Computed values

| Crystal | Symmetry | System | Method | Volume [Å³/atom] | experiment |
|---|---|---|---|---|---|
| orthorhombic NiGe | Pnma | +1.5% uniaxial strain along [010] | r²SCAN+rVV10 | 13 | unstrained NiGe (Pnma): volume 13.40 Å³/atom (diffraction) |
| PtNi2Si3 | P4/mmm | - | PBEsol | 12 | - |
| rhombohedral WSSe | R3m | external pressure of 2 GPa | PET-OMat-S+D3(BJ) (machine-learned potential) | 18 | - |
| Nb3WS8 | R3m | - | HSE06+D3(BJ) | 18 | - |
| tetragonal BaMgPt2In | I-4m2 | - | LDA | 22 | - |
| tetragonal Ta7Ir | I4/mmm | - | PBEsol | 17 | - |
| monoclinic PNO | Cc | - | PET-OMAD-S (machine-learned potential) | 13 | - |
| tetragonal VPd | P4/mmm | - | HSE06 | 14 | - |
| rhombohedral In2Al5Sb4As3 | R3m | external pressure of 3 GPa | r2SCAN | 27 | - |
| A15 Nb3Sb | - | external pressure of 4 GPa | r2SCAN | 18 | Nb3Sb (Pm-3n) at ambient pressure: volume 18.24 Å³/atom (diffraction) |
| CuI | P-3m1 | - | PET-MAD-S 1.6+D3(BJ) (machine-learned potential) | 26 | CuI (F-43m): volume 27.74 Å³/atom (diffraction) |
| tetragonal B2NP | P-4m2 | external pressure of 2 GPa | TPSSh | 9 | - |
| Nb6AlGa | Pm-3 | - | HSE06 | 17 | - |
| monoclinic TaMn2S6 | C2/m | - | r²SCAN+rVV10 | 19 | - |
| monoclinic KIBr | C2/m | - | r2SCAN | 44 | - |
| orthorhombic PdMn3B2 | Fmm2 | - | HSE06 | 12 | - |
| MgCd2ZnSe4 | Amm2 | - | r2SCAN | 27 | - |
| Al2NP | Pmn21 | +3% biaxial strain in the (001) plane | rMS-RPBEl | 16 | - |
| tetragonal LaCuGe2Si | I4mm | - | PBEsol | 18 | - |
| tetragonal TiIrCoGe | I-4m2 | ε_[001] = +2%, uniaxial | SG4 | 13 | - |
| rhombohedral NaLaTe2 | R-3m | - | PBEsol | 33 | - |
| rhombohedral CdZn4Se5 | R3m | - | LDA | 23 | - |
| cubic Al2ScZn | F-43m | - | PET-OMat-S (machine-learned potential) | 17 | - |
| rhombohedral InSCl | R3m | - | r²SCAN+D3(BJ) | 28 | - |